DFT results

- Ge2SnTiO6 (P4mm): DFT-PBE CBM effective mass 0.48 mₑ
- CdHgSSe (P3m1): PET-MAD-S 1.6+D3(BJ) (machine-learned potential) (remark: without LO-TO splitting) highest-frequency Γ mode without LO–TO splitting 256 cm⁻¹
- Ba2TiSnO6 (Pmm2), -0.8% uniaxial strain along [001]: DFT (r2SCAN) CBM effective mass 1.43 mₑ
- PNbS4 (I-4): DFT-PBEsol volume 24.6 Å^3/atom
- In₂MgH₈ (P-3m1): DFT-PBEsol directionally averaged hole effective mass (harmonic mean) 1.123 mₑ
- PbCoNb (F-43m), (110) biaxial strain, ε = +4.5%: DFT-PBE (remark: without LO-TO splitting) highest-frequency Γ mode without LO–TO splitting 221 cm⁻¹
- HfSi₂O₆ (C222), applied [100]–[010] shear of +3.6%: PET-OMat-S (machine-learned potential) total energy per atom referenced to zero strain 1.519 meV atom⁻¹, tangential stress 0.860 GPa
- ordered MoSe₀.₅Te₁.₅, 2D sheet, -0.5% uniaxial strain along the shortest lattice vector: DFT-PBE a 3.469 Å, b-axis lattice constant 6.041 Å, ⟨dNN⟩ 2.637 Å, height difference Δz between the highest and lowest atoms 3.692 Å, d_min(Te–first shell) 2.717 Å, maximum distance from Te to its first-shell neighbors 2.737 Å
- MoP (P-6m2): DFT-PBEsol density of states N(E) averaged over approximately EF ± 0.2 eV 0.382 states/eV per atom, average Fermi velocity 6.343 10⁵ m/s
- Cu₂NiCo (P3m1), (0001) biaxial strain, ε = -1.6%: EAM (force field) total energy per atom referenced to zero strain 6.482 meV atom⁻¹, mean in-plane stress σ∥ (positive = tensile) -5.895 GPa
- AlB₄N₅ (R3m): GFN1-xTB (tight binding) volume 6.9 Å^3/atom
- Sn₂LaCsS₆ (P4/mmm): DFT (r2SCAN) density of states N(E) averaged over approximately EF ± 0.2 eV 0.148 states/eV per atom
- ordered Hg₀.₈Zn₀.₂Te (I-4m2), (110) biaxial strain, ε = +0.75%: DFT-PBE volume 35.6 Å^3/atom
- NbMg₁₄Na (P-6m2), (11-20) biaxial strain, ε = -1.5%: DFT (r2SCAN) density of states N(E) averaged over approximately EF ± 0.4 eV 0.489 states/eV per atom
- ordered Ge₀.₈₇₅Si₀.₁₂₅ (P3m1), (0001) biaxial strain, ε = +3%: GFN1-xTB (tight binding) volume 25.1 Å^3/atom
- alpha-cristobalite SiO₂, applied [110]–[001] shear of +0.75%: BKS (force field) total energy per atom referenced to zero strain 0.165 meV atom⁻¹, tangential stress 0.534 GPa
- NiCoFe (P3m1), applied [0001]–[1-100] shear of +3.6%: DFT-PBEsol density of states N(E) averaged over approximately EF ± 0.2 eV 1.215 states/eV per atom, average Fermi velocity 2.455 10⁵ m/s, spin polarisation of the electronic states near the Fermi level -70.30 %, maximum local spin moment 2.511 Bohr magnetons
- TiSi₅N₈ (F-43m): DFT (LDA) CBM effective mass 1.43 mₑ
- Sc2PbZrO6 (P4/mmm): SevenNet-0 (machine-learned potential) volume 13.0 Å^3/atom
- Cr₃LiO₈ (Pnnm), ferromagnetic: AM05 maximum local spin moment 2.568 Bohr magnetons
- W2MoO9 (Cmmm), +2% biaxial strain in the (001) plane, other dimensions held: HSE06@PBE computed energy band gap 1.83 eV
- Nb2WMo3 (Cmm2): DFT-PBE volume 16.5 Å^3/atom
- VMoS₄ (P-6m2), ε_biax = +1% in the (0001) plane, all other strains zero: DFT (LDA) density of states N(E) averaged over approximately EF ± 0.2 eV 0.526 states/eV per atom, maximum local spin moment 0.000 Bohr magnetons, spin polarisation of the electronic states near the Fermi level -16.36 %, total energy per atom referenced to zero strain 3.280 meV atom⁻¹, mean in-plane stress σ∥ (positive = tensile) 2.993 GPa
- Si-II: PET-OMAD-S (machine-learned potential) (remark: without LO-TO splitting) highest-frequency Γ mode without LO–TO splitting 341 cm⁻¹; vs observed: Si (Fd-3m): highest zone-centre phonon = 520 cm⁻¹ (Raman scattering)
- ordered Al₀.₂₅Ga₀.₇₅N (P-43m), lattice parameters set to Sc₃AlN₄ values: LAK directionally averaged hole effective mass (harmonic mean) 0.367 mₑ
- NbNaO₃ (R3m): SevenNet-0 (machine-learned potential) volume 13.1 Å^3/atom; vs observed: NbNaO3 (Pbcm): volume = 11.92 Å³/atom (diffraction)
- TlAlNP (P3m1): rev-vdW-DF2 density of states N(E) averaged over approximately EF ± 0.2 eV 0.471 states/eV per atom, average Fermi velocity 5.102 10⁵ m/s
- ReTaS₂Se₂ (P3m1): PBE+D3(BJ) density of states N(E) averaged over approximately EF ± 0.2 eV 0.711 states/eV per atom, spin polarisation of the electronic states near the Fermi level 9.25 %, maximum local spin moment 0.241 Bohr magnetons
- CdZn3O4 (P-43m): HSE06@PBE computed smallest direct gap 1.952 eV; vs observed: CdZn3O4 (alloy, P63mc): band gap = 2.46 eV (film, near-band-edge luminescence)
- pyrochlore Cd₂Sb₂O₇: HSE06@PBE computed energy band gap 2.13 eV
- Cs₂FI (R-3m), at a pressure of 3 GPa: PBE0@PBE computed energy band gap 5.49 eV
- AlGa₂BN₄ (Pm), (001) biaxial strain, ε = -3%: DFT-PBE CBM effective mass 0.36 mₑ